DFT results

* CrY$_{8}$Sr$_{3}$F$_{32}$ [No. 6]: r2SCAN0 (remark: the magnetic order is undecided) largest atomic magnetic moment 3.20 μB, magnetization 0.08 T
* Ni$_{2}$Ca$_{3}$O$_{6}$ [No. 167]: r2SCAN+U+rVV10 (remark: the magnetic order is undecided) largest atomic magnetic moment 1.68 μB, magnetization 0.19 T, energy of the lowest non-ferromagnetic order relative to the ferromagnetic state -1 meV per magnetic atom
* WNi3P12 [R-3]: r2SCAN meta-GGA (remark: the magnetic order is undecided) largest atomic magnetic moment 0.25 μB, magnetization 0.01 T, abs(P(E$_{F}$)) 27 %, energy of the lowest non-ferromagnetic order relative to the ferromagnetic state 3 meV per magnetic atom
* MnTh$_{3}$ [No. 63]: r2SCAN meta-GGA largest atomic magnetic moment 3.65 μB, magnetization 0.00 T, abs(P(E$_{F}$)) 0.00 %, energy of the lowest non-ferromagnetic order relative to the ferromagnetic state -9 meV per magnetic atom
* OsW7O24 [P1]: HSE06 hybrid DFT largest atomic magnetic moment 0.64 μB, magnetization 0.00 T
* Cr$_{4}$HO$_{6}$ [No. 146]: r2SCAN+U largest atomic magnetic moment 2.49 μB, magnetization 1.31 T, energy of the lowest non-ferromagnetic order relative to the ferromagnetic state 3 meV per magnetic atom
* Mn8Co13Sb8 [I-4m2]: r2SCAN meta-GGA largest atomic magnetic moment 3.58 μB, magnetization 1.13 T, abs(P(E$_{F}$)) 34 %, energy of the lowest non-ferromagnetic order relative to the ferromagnetic state 115 meV per magnetic atom
* V$_{3}$CoN$_{4}$ [No. 194]: r2SCAN meta-GGA (remark: the magnetic order is undecided) largest atomic magnetic moment 1.88 μB, magnetization 0.34 T, abs(P(E$_{F}$)) 45 %, energy of the lowest non-ferromagnetic order relative to the ferromagnetic state 2 meV per magnetic atom
* Al$_{7}$GaMn$_{3}$CaTe$_{16}$ [No. 1]: HSE06 hybrid DFT largest atomic magnetic moment 4.52 μB, magnetization 0.00 T
* Nd3CuO [Cmcm]: r2SCAN meta-GGA (remark: 4f moments left out) largest atomic magnetic moment 0.03 μB, magnetization 0.03 T, abs(P(E$_{F}$)) 2 %
* Bi$_{2}$Co$_{3}$S$_{2}$ [No. 199]: r2SCAN+rVV10 largest atomic magnetic moment 0.99 μB, magnetization 0.25 T, abs(P(E$_{F}$)) 27 %, energy of the lowest non-ferromagnetic order relative to the ferromagnetic state 11 meV per magnetic atom
* RbSr2CmSn12O16 [P3]: r2SCAN meta-GGA (remark: the magnetic order is undecided) largest atomic magnetic moment 6.51 μB, magnetization 0.13 T, energy of the lowest non-ferromagnetic order relative to the ferromagnetic state 0.0 meV per magnetic atom
* InNa$_{4}$O [No. 216]: r2SCAN meta-GGA largest atomic magnetic moment 0.12 μB, magnetization 0.04 T, abs(P(E$_{F}$)) 85 %, energy of the lowest non-ferromagnetic order relative to the ferromagnetic state 12 meV per magnetic atom
* Cr$_{2}$Ag$_{3}$O$_{8}$ [No. 14]: r2SCAN meta-GGA largest atomic magnetic moment 0.36 μB, magnetization 0.00 T, energy of the lowest non-ferromagnetic order relative to the ferromagnetic state -9 meV per magnetic atom
* AgNiO$_{2}$ (silver nickel oxide) [No. 8]: r2SCAN meta-GGA (remark: the magnetic order is undecided) largest atomic magnetic moment 1.21 μB, magnetization 0.11 T, abs(P(E$_{F}$)) 85 %, energy of the lowest non-ferromagnetic order relative to the ferromagnetic state 0.0 meV per magnetic atom; vs experimental value: AgNiO2 (2H delafossite, charge-ordered tripled cell, P6322): ordered moment 1.552 μB (for Ni, 4 K, neutron powder diffraction)
* IrRaO$_{3}$ [No. 62]: r2SCAN meta-GGA (remark: the magnetic order is undecided) largest atomic magnetic moment 0.10 μB, magnetization 0.04 T, abs(P(E$_{F}$)) 26 %, energy of the lowest non-ferromagnetic order relative to the ferromagnetic state 0.0 meV per magnetic atom
* Co$_{2}$MnTaSb$_{2}$ [No. 115]: r2SCAN meta-GGA largest atomic magnetic moment 3.95 μB, magnetization 0.45 T, abs(P(E$_{F}$)) 100 %, energy of the lowest non-ferromagnetic order relative to the ferromagnetic state 8.4 meV per magnetic atom
* CuCd2(BF4)2F6 [P-1]: HSEsol (remark: the magnetic order is undecided) largest atomic magnetic moment 0.56 μB, magnetization 0.00 T, energy of the lowest non-ferromagnetic order relative to the ferromagnetic state -1 meV per magnetic atom
* Y6ZrTe7 [R-3]: r2SCAN+rVV10 largest atomic magnetic moment 0.60 μB, magnetization 0.00 T, abs(P(E$_{F}$)) 0.00 %, energy of the lowest non-ferromagnetic order relative to the ferromagnetic state -9 meV per magnetic atom
* Rh$_{3}$Mn$_{2}$Sb [No. 164]: r2SCAN meta-GGA largest atomic magnetic moment 4.05 μB, magnetization 1.30 T, abs(P(E$_{F}$)) 92 %, energy of the lowest non-ferromagnetic order relative to the ferromagnetic state 69 meV per magnetic atom
* Pb15RhS32 [P1]: HSE06 hybrid DFT (remark: the magnetic order is undecided) largest atomic magnetic moment 0.43 μB
* Rh2FeGa [P21]: r2SCAN meta-GGA largest atomic magnetic moment 3.39 μB, magnetization 0.91 T, abs(P(E$_{F}$)) 29 %, energy of the lowest non-ferromagnetic order relative to the ferromagnetic state 23 meV per magnetic atom
* Bi$_{2}$Gd$_{4}$O$_{9}$ [No. 164]: r2SCAN meta-GGA largest atomic magnetic moment 6.84 μB, magnetization 0.00 T, energy of the lowest non-ferromagnetic order relative to the ferromagnetic state -4.2 meV per magnetic atom
* MnNdGe [No. 129]: r2SCAN meta-GGA (remark: 4f moments left out) largest atomic magnetic moment 3.90 μB, magnetization 0.00 T, abs(P(E$_{F}$)) 0.00 %, energy of the lowest non-ferromagnetic order relative to the ferromagnetic state -171 meV per magnetic atom; vs experimental value: ordered moment 3.17 μB (for Mn, 2 K, neutron powder diffraction)